DFT results

InGa2BSb4 (Pm) was studied in r²SCAN (remark: without LO-TO splitting), where its highest zone-center phonon equals 484 cm⁻¹.
Within SevenNet-l3i5 (machine-learned potential), BaCdPt2Al (I-4m2, #119) (remark: without LO-TO splitting) is found to have a highest zone-center phonon of 207 cm⁻¹.
Within PET-OMat-S (machine-learned potential), MnFe2 (Cmcm) (remark: without LO-TO splitting) is found to have a highest zone-center phonon of 292 cm⁻¹.
Within HSE06, RhCo7 (Fm-3m, #225) (remark: doubtful: the run may have ended in a false, metastable or unconverged electronic or spin state; without LO-TO splitting) is found to have a highest zone-center phonon of 312 cm⁻¹.
Li2AgZn (P4/mmm, #123) (external pressure of 6 GPa) was studied in r²SCAN (remark: without LO-TO splitting), where its highest zone-center phonon equals 451 cm⁻¹.
In2Al5As5Sb2 (R3m, #160) was studied in PBEsol (remark: without LO-TO splitting), where its highest zone-center phonon equals 369 cm⁻¹.
ordered In0.5GaAl0.5NP (Pm, #6) was studied in PET-MAD-S 1.6 (machine-learned potential) (remark: without LO-TO splitting), where its highest zone-center phonon equals 521 cm⁻¹.
Within r²SCAN, ZrGeO4 (I41/amd, #141) (biaxially strained by -0.5% in the (001) plane) (remark: without LO-TO splitting) is found to have a highest zone-center phonon of 917 cm⁻¹. Experiment gives unstrained ZrGeO4 (I41/a) a highest zone-centre phonon of 802 cm⁻¹ (powder, Raman spectroscopy).
Within PBEsol, Mg2ScPd3 (P4/mmm) (+1.5% uniaxial strain along [110]) (remark: without LO-TO splitting) is found to have a highest zone-center phonon of 313 cm⁻¹.
HfNb2C2N (P3m1, #156) was studied in PET-OMat-S (machine-learned potential) (remark: without LO-TO splitting), where its highest zone-center phonon equals 616 cm⁻¹.
Within PBEsol, VPd2Ni2 (C2/m, #12) (remark: without LO-TO splitting) is found to have a highest zone-center phonon of 247 cm⁻¹.
Within r²SCAN, AgCoP (F-43m, #216) (same cell size and shape as RhCoP) (remark: without LO-TO splitting) is found to have a highest zone-center phonon of 387 cm⁻¹.
Within PET-MAD-S 1.6 (machine-learned potential), CuInSiSe4 (I-4, #82) (remark: without LO-TO splitting) is found to have a highest zone-center phonon of 409 cm⁻¹.
HfTaNbC2 (Imm2) (+1% biaxial strain in the (001) plane) was studied in r²SCAN (remark: without LO-TO splitting), where its highest zone-center phonon equals 636 cm⁻¹.
Within PET-OMat-S (machine-learned potential), VCo (Pm-3m, #221) (same cell size and shape as VRu) (remark: without LO-TO splitting) is found to have a highest zone-center phonon of 172 cm⁻¹.
Ba2AgSi (R3m, #160) was studied in PBEsol (remark: without LO-TO splitting), where its highest zone-center phonon equals 236 cm⁻¹.
Mg2Y2LuIn (P-3m1, #164) (biaxially strained by +0.75% in the (0001) plane) was studied in HSE06 (remark: without LO-TO splitting), where its highest zone-center phonon equals 241 cm⁻¹.
Within PET-MAD-S 1.6 (machine-learned potential), ordered Ti0.5Zr1.5NbN3 (P-6m2, #187) (remark: without LO-TO splitting) is found to have a highest zone-center phonon of 671 cm⁻¹.
Within r²SCAN, Hf2Pb2CGe3 (Pmm2, #25) (remark: without LO-TO splitting) is found to have a highest zone-center phonon of 612 cm⁻¹.
Within r²SCAN, Y2LuAlO6 (R-3, #148) (biaxially strained by +2% in the (10-10) plane) (remark: without LO-TO splitting) is found to have a highest zone-center phonon of 670 cm⁻¹.
MgSnO2 (I4mm, #107) was studied in r2SCAN+D3(BJ) (remark: without LO-TO splitting), where its highest zone-center phonon equals 591 cm⁻¹.
orthorhombic WO3 (Pbcn, #60) (external pressure of 3 GPa) was studied in r²SCAN (remark: without LO-TO splitting), where its highest zone-center phonon equals 1082 cm⁻¹.
Zn2Cu (P4/nmm, #129) (biaxially strained by -2.4% in the (001) plane) was studied in PBEsol (remark: without LO-TO splitting), where its highest zone-center phonon equals 226 cm⁻¹.
Within EAM (force field), Pt3Au2 (P-3m1, #164) (remark: without LO-TO splitting) is found to have a highest zone-center phonon of 152 cm⁻¹.
Ni2Co3 (I4/mmm) was studied in EAM (force field) (remark: without LO-TO splitting), where its highest zone-center phonon equals 280 cm⁻¹.
Ag2CdGeSe2Te2 (Fmm2) was studied in PBEsol (remark: without LO-TO splitting), where its highest zone-center phonon equals 237 cm⁻¹.
Ga2BP3 (I-4m2, #119) was studied in PBEsol (remark: without LO-TO splitting), where its highest zone-center phonon equals 648 cm⁻¹.
SrMgAg5 (I-4m2, #119) (+1.5% [001] uniaxial strain) was studied in r²SCAN (remark: without LO-TO splitting), where its highest zone-center phonon equals 243 cm⁻¹.
Within PBEsol, AlAgCu2 (P4mm, #99) (remark: without LO-TO splitting) is found to have a highest zone-center phonon of 278 cm⁻¹.
Within HSE06, BaSrNi2Si2 (P4mm) (remark: without LO-TO splitting) is found to have a highest zone-center phonon of 355 cm⁻¹.
Within r2SCAN+rVV10, PtPdS4 (P21/c, #14) (same cell size and shape as PtPdSe4) (remark: without LO-TO splitting) is found to have a highest zone-center phonon of 404 cm⁻¹.
Sc3ZnO (Pm-3m, #221) was studied in PBEsol (remark: without LO-TO splitting), where its highest zone-center phonon equals 516 cm⁻¹.